First-principles data

C₁₈H₁₂AgS₁₂ [P-1, no. 2] | optB86b-vdW | density of electronic states g(E) within roughly 0.4 eV on either side of the Fermi level: 0.136 states/eV per atom
CuSn₂O₃ [P4mm, no. 99], +1.5% uniaxial deformation along [110] | rev-vdW-DF2 | density of electronic states g(E) within roughly 0.4 eV on either side of the Fermi level: 0.312 states/eV per atom | strain energy Es: 1.693 meV atom⁻¹ | applied uniaxial stress (σ > 0 for tension): 2.411 GPa
Pt₂GaSn [Fdd2, no. 43] | SOGGA | density of electronic states g(E) within roughly 0.4 eV on either side of the Fermi level: 0.330 states/eV per atom
CsMnFeO₆ [P-31m, no. 162] | PBEsol (remark: not the ground state) | density of electronic states g(E) within roughly 0.4 eV on either side of the Fermi level: 0.439 states/eV per atom | DOS spin polarization near EF: 26.52 % | highest spin moment of any atom: 1.380 μB
Mn₅FePt₂Ni₈ [P-1, no. 2] | PBEsol | density of electronic states g(E) within roughly 0.4 eV on either side of the Fermi level: 1.211 states/eV per atom | DOS spin polarization near EF: 13.29 % | highest spin moment of any atom: 3.244 μB
selenium disulfide [Pa-3, no. 205] | r2SCAN+D3(BJ) | density of electronic states g(E) within roughly 0.4 eV on either side of the Fermi level: 0.327 states/eV per atom | energy per atom referenced to the R-3m structure: 235.6 meV atom⁻¹
NbMn8Fe3 [P3m1] | N12 | density of electronic states g(E) within roughly 0.4 eV on either side of the Fermi level: 1.395 states/eV per atom | DOS spin polarization near EF: -3.65 % | highest spin moment of any atom: 1.739 μB
Nb4Ni3Ir5 [Pm] | LDA | density of electronic states g(E) within roughly 0.4 eV on either side of the Fermi level: 1.047 states/eV per atom
Cu10AlIn [P-62m], +2% biaxial strain in the (0001) plane | LAK | density of electronic states g(E) within roughly 0.4 eV on either side of the Fermi level: 0.275 states/eV per atom
MnRh₂Cd₄ [P4/mmm, no. 123] | BLYP | density of electronic states g(E) within roughly 0.4 eV on either side of the Fermi level: 0.585 states/eV per atom | highest spin moment of any atom: 3.684 μB
Fe10CoNi [P-1] | LDA | density of electronic states g(E) within roughly 0.4 eV on either side of the Fermi level: 0.890 states/eV per atom | DOS spin polarization near EF: -19.37 % | highest spin moment of any atom: 2.564 μB
Ti2TaNbCo4Al4 [Cm] | rSCAN | density of electronic states g(E) within roughly 0.4 eV on either side of the Fermi level: 0.624 states/eV per atom
titanium aluminum carbide 312 MAX phase, (11-20) plane strained biaxially by -3% | vdW-DF-cx | density of electronic states g(E) within roughly 0.4 eV on either side of the Fermi level: 0.314 states/eV per atom | strain energy Es: 28.73 meV atom⁻¹ | ⟨σ∥⟩ (tension positive): -12.74 GPa
Lu5TiZn6 [Immm], on the lattice of Y5TiZn6 | PBEsol | density of electronic states g(E) within roughly 0.4 eV on either side of the Fermi level: 0.801 states/eV per atom | DOS spin polarization near EF: 1.84 % | isotropic shear modulus μ (Hill approximation): 34.46 GPa | Young's modulus (Voigt–Reuss–Hill average): 86.76 GPa | highest spin moment of any atom: 0.673 μB | Voigt-Reuss-Hill Poisson ratio ν_VRH: 0.259
Mo₄Ru₂NiAl₉ [P4mm, no. 99], using the Ti₄Ru₂NiAl₉ cell parameters | r2SCAN | density of electronic states g(E) within roughly 0.4 eV on either side of the Fermi level: 0.785 states/eV per atom
Fe₃CoNi₈ [Cmmm, no. 65] | r2SCAN+rVV10 | density of electronic states g(E) within roughly 0.4 eV on either side of the Fermi level: 0.519 states/eV per atom | DOS spin polarization near EF: -47.48 % | highest spin moment of any atom: 3.117 μB
FeGe2 [P4/mmm], spins alternating (100) planes | WC | density of electronic states g(E) within roughly 0.4 eV on either side of the Fermi level: 0.582 states/eV per atom | highest spin moment of any atom: 0.000 μB; vs observed: FeGe2 (I4/mcm): ordered moment 1 μB (for Fe, 4.2 K, approximate)
Ba₃Tl₂O₆ [I4/mmm, no. 139] | LDA | density of electronic states g(E) within roughly 0.4 eV on either side of the Fermi level: 0.089 states/eV per atom
Ni₈CuAu₃ [P-6m2, no. 187] | r2SCAN | density of electronic states g(E) within roughly 0.4 eV on either side of the Fermi level: 1.154 states/eV per atom | DOS spin polarization near EF: -69.39 % | highest spin moment of any atom: 0.783 μB
LuNiO3 [Pnma], +4.5% shear strain between [010] and [100] | r2SCAN | density of electronic states g(E) within roughly 0.4 eV on either side of the Fermi level: 0.136 states/eV per atom | DOS spin polarization near EF: 98.83 % | highest spin moment of any atom: 0.976 μB | strain energy Es: 7.229 meV atom⁻¹ | tangential stress: 5.058 GPa; vs observed: LuNiO3 (Pnma): ordered moment 1.4 μB (for Ni, the larger of two Ni sites' moments, at 2 K, by neutron diffraction, on a powder)
La₃Sc₃P₂As₃Sb [Cm, no. 8] | PBEsol | density of electronic states g(E) within roughly 0.4 eV on either side of the Fermi level: 0.199 states/eV per atom
Pt2CoRu5Al8 [I4/mmm], +2% biaxial strain in the (100) plane | PBEsol | density of electronic states g(E) within roughly 0.4 eV on either side of the Fermi level: 0.536 states/eV per atom | strain energy Es: 12.74 meV atom⁻¹ | ⟨σ∥⟩ (tension positive): 7.534 GPa
In₅AlP₃Sb₃ [Amm2, no. 38] | r2SCAN+rVV10 | density of electronic states g(E) within roughly 0.4 eV on either side of the Fermi level: 0.341 states/eV per atom
TiWS₂Se₂ [P-3m1, no. 164], (0001) plane strained biaxially by +0.5% | LDA | density of electronic states g(E) within roughly 0.4 eV on either side of the Fermi level: 0.302 states/eV per atom
Mn₄FeRu₃Ni₄In₄ [P-43m, no. 215] | r2SCAN | density of electronic states g(E) within roughly 0.4 eV on either side of the Fermi level: 0.673 states/eV per atom | DOS spin polarization near EF: -5.61 % | highest spin moment of any atom: 3.800 μB
HfPdAgAl [P-43m, no. 215] | optB86b-vdW | density of electronic states g(E) within roughly 0.4 eV on either side of the Fermi level: 0.419 states/eV per atom
LiMnAsO [Pmma] | r2SCAN | density of electronic states g(E) within roughly 0.4 eV on either side of the Fermi level: 0.087 states/eV per atom | highest spin moment of any atom: 3.085 μB
V₁₁Mo [Immm, no. 71], +1.5% uniaxial deformation along [010] | r2SCAN+SOC | density of electronic states g(E) within roughly 0.4 eV on either side of the Fermi level: 1.485 states/eV per atom
Zr₃Ni₄Si₃Ge [Imm2, no. 44] | v2-sregTM | density of electronic states g(E) within roughly 0.4 eV on either side of the Fermi level: 0.410 states/eV per atom
CoPdAu₂In [P3m1, no. 156], -2% uniaxial deformation along [0001] | HSE06 | density of electronic states g(E) within roughly 0.4 eV on either side of the Fermi level: 0.356 states/eV per atom | highest spin moment of any atom: 2.151 μB | strain energy Es: 3.913 meV atom⁻¹ | applied uniaxial stress (σ > 0 for tension): -3.500 GPa
Hf₃Ti₂Se₉Te [P3m1, no. 156], pressurized to 4.5 GPa | LDA | density of electronic states g(E) within roughly 0.4 eV on either side of the Fermi level: 0.302 states/eV per atom
WNb₃S₇Te [Pm, no. 6], pressurized to 3 GPa | r2SCAN+rVV10 | density of electronic states g(E) within roughly 0.4 eV on either side of the Fermi level: 0.547 states/eV per atom